Calculated properties

| crystal | symmetry | system | observed | theory | remark | result |
|---|---|---|---|---|---|---|
| rhombohedral Pb5S2SeTe2 | R-3m | - | - | r2SCAN | - | volume per atom 30.3 Å3/atom |
| hexagonal chromium(II) selenide (CrSe) | P6_3/mmc | - | volume 17.97 Å³/atom (diffraction) | r2SCAN | - | volume per atom 19.3 Å3/atom |
| MnFe3Si4 | R3 | +1.6% biaxial strain in the (0001) plane, other dimensions held | - | MACE-MPA-0 (machine-learned potential) | - | strain energy 6.797 meV atom⁻¹; average in-plane stress (tensile positive) 5.931 GPa |
| hexagonal nickel carbodiimide (NiCN2) | P6_3/mmc | - | - | PBEsol+DMFT | - | largest lasting magnetic moment of any d shell in the paramagnetic regime 1.662 μ_B; largest instantaneous d-electron local moment 1.764 μ_B |
| tetragonal Ag2BaO2 | I4_1/amd | - | - | r2SCAN | - | hole effective mass mh* harmonically averaged over directions 0.663 mₑ |
| cubic ZnMnIn2F6 | Fm-3m | under uniaxial strain of -2% in the [110] direction | - | N12 | - | largest local magnetic moment (spin contribution) 4.513 μ_B |
| cubic PbNi2Dy | Fm-3m | - | - | PBEsol | - | volume per atom 16.9 Å3/atom |
| monoclinic AlScY2O6 | C2/m | - | - | HSE06 | - | electron effective mass 0.87 mₑ |
| trigonal Zn2Cd4Se5Te | P3m1 | - | - | PET-MAD-S 1.6 (machine-learned potential) | without LO-TO splitting | ω_max(Γ) 222 cm⁻¹ |
| AgAlO2 | Pna21 | - | band gap 2.95 eV (orthorhombic β) | PBEsol+D3(BJ) | - | calculated Eg 0.77 eV |
| monoclinic C6H14N4O6 | P2_1/c | (100) in-plane biaxial strain of +4.5%, no out-of-plane cell relaxation | - | r2SCAN+D3(BJ) | doubtful | hole effective mass mh* harmonically averaged over directions 7.038 mₑ |
| tetragonal Al5Ni3IrRu | P4mm | - | - | rMS-RPBEl | - | calculated Eg 0.00 eV |